r2SCAN gives AuAlSe2 (space group R-3m) a cell volume per atom of 22.9 A^3/atom.
r2SCAN predicts that Rh3Mn2Sb (space group No. 164) has a cell volume per atom of 15.0 A^3/atom.
rev-vdW-DF2 gives La2S2Se (space group No. 166) a cell volume per atom of 30.4 A^3/atom.
r2SCAN predicts that δ-Ni2Si has a cell volume per atom of 10.7 A^3/atom. When Ni2Si (Pnma) is measured, the volume is 10.87 Å³/atom (diffraction).